DFT results

Ge3Si in C2/m, biaxial ε_∥ = -0.8%, (100) plane by Tersoff (force field) => strain-induced change in total energy 1.718 meV atom⁻¹, average in-plane normal stress (+ tensile, − compressive) -1.581 GPa
B2 nickel monoaluminide, biaxial ε_∥ = +1%, (001) plane by revPBE => near-Fermi-level density of states (DOS, window half-width ≈ 0.2 eV) 0.435 states/eV per atom, average Fermi velocity 7.102 10⁵ m/s
calcium hydride bromide in P6_3/mmc by PBE0@PBE => calculated band gap E_g 5.21 eV
Hf2ZrNbO8 in Pmm2, -1.5% biaxial strain in the (001) plane by DFT (PBE) (remark: doubtful) => near-Fermi-level density of states (DOS, window half-width ≈ 0.4 eV) 0.266 states/eV per atom
AlBN2 in P3m1, biaxial ε_∥ = -1.2%, (0001) plane by GW (G₀W₀@PBE) => calculated band gap E_g 5.42 eV
boron nitride, atomically thin sheet by PET-OMat-S (machine-learned potential) => lowest zone-center optical phonon frequency (negative if imaginary) 784.9 cm⁻¹
Cd2SSe in P3m1 by LDA+U => atomic volume 25.4 Å^3/atom
CdZn3O4 in Cm by LAK => orientationally averaged effective hole mass (harmonic average) 0.529 mₑ
aluminum antimonide in F-43m by PET-OMat-S (machine-learned potential) => polycrystalline shear modulus in the Voigt-Reuss-Hill approximation 28.39 GPa, Young's modulus E in the Hill approximation 71.44 GPa, single-crystal elastic constant C11 75.28 GPa, single-crystal elastic constant C12 36.28 GPa, single-crystal elastic constant C44 36.51 GPa, Poisson's ratio (Voigt–Reuss–Hill average) 0.258; vs measured: shear modulus 33 GPa (polycrystal, 298 K), Young's modulus 83 GPa (polycrystal, 298 K), C11 89.39 GPa (sphalerite, 300 K, ultrasonic wave propagation), C12 43.41 GPa (zinc blende, 300 K), C44 41.55 GPa (sphalerite, 300 K, ultrasonic wave propagation), Poisson's ratio 0.268 (isotropic average of measured elastic constants)
PbZnSe2 in I4/mcm by r2SCAN meta-GGA => heat of formation -0.60 eV per atom
Ti9Nb in P-6m2, +3% [0001] uniaxial strain by DFT (PBEsol) => atomic volume 17.0 Å^3/atom
La2NiIn5Ga5 in I-4m2, biaxial ε_∥ = +0.8%, (001) plane by WC => near-Fermi-level density of states (DOS, window half-width ≈ 0.4 eV) 0.378 states/eV per atom
1T-rhodium ditelluride in P-3m1, biaxial ε_∥ = +2.4%, (0001) plane by DFT (PBE) => near-Fermi-level density of states (DOS, window half-width ≈ 0.2 eV) 0.545 states/eV per atom, average Fermi velocity 6.382 10⁵ m/s, strain-induced change in total energy 11.38 meV atom⁻¹, average in-plane normal stress (+ tensile, − compressive) 2.655 GPa
Ba3ZrTi2O9 in Cmm2, biaxial ε_∥ = +1.6%, (100) plane by r2SCAN meta-GGA (remark: doubtful) => orientationally averaged effective hole mass (harmonic average) 1.305 mₑ
SnSi5C6 in P3m1 by DFT (PBE) => atomic volume 11.4 Å^3/atom
Y6ScAlN8 in P2/m by DFT (PBEsol) => density 5.642 g/cm³, average nearest-neighbour interatomic distance 2.339 Å, a-axis length 5.816 Å, b-axis lattice constant 3.340 Å, c-axis length 11.03 Å, conventional-cell β 99.77 °
InGa3As2Sb2 in Pm by SevenNet-0 (machine-learned potential) => heat of formation -0.19 eV per atom
TaWN2 in P3m1, +1% uniaxial strain along [0001] by WC => near-Fermi-level density of states (DOS, window half-width ≈ 0.2 eV) 0.785 states/eV per atom, average Fermi velocity 2.631 10⁵ m/s
titanium orthosilicate in C2 by DFT (PBEsol) => shortest Ti–neighbor distance in the first coordination shell 1.793 Å, maximum first-shell bond length around titanium 1.822 Å
Mg3Cu5O8 in Pm by DFT (PBEsol) => near-Fermi-level density of states (DOS, window half-width ≈ 0.4 eV) 0.727 states/eV per atom, spin polarization near the Fermi level -14.08 %, maximum atom-resolved spin moment 0.385 μB
SrVN2 in P4/nmm, at a pressure of 20 GPa by revTPSS => near-Fermi-level density of states (DOS, window half-width ≈ 0.2 eV) 0.633 states/eV per atom
NbW3S2Se6 in Pm by PBE+D3(BJ) => heat of formation -0.72 eV per atom
WMoCoB2 in Cmmm by SevenNet-l3i5 (machine-learned potential) => lowest zone-center optical phonon frequency (negative if imaginary) 97.78 cm⁻¹
Hg2Cr3O8 in P4bm by PBE+U => a-axis length 8.741 Å, c-axis length 7.805 Å